First-principles data

Compound; Space group; Method; Energy of formation [eV/atom]; experiment
LiNi7; Fm-3m; DFT (r2SCAN); 0.00; -
ScMn6Zn2Ge4; P6/mmm; DFT (r2SCAN); -0.19; -
YPtGe; P-62m; DFT (r2SCAN); -1.13; -
ThP2O7; P21/m; r²SCAN+rVV10; -2.98; -
L12 ScPt3; Pm-3m; DFT-PBE; -1.04; formation enthalpy = -380 kJ/mol
ice XI (H2O); -; DFT-PBE; -1.05; H2O (ice I (hexagonal), P63/mmc): formation enthalpy = -292.72 kJ/mol (273 K)
AlBAs2; I-42d; DFT (r2SCAN); -0.22; -
ordered FeSe0.5S1.5; Pm; r²SCAN+rVV10; -0.49; -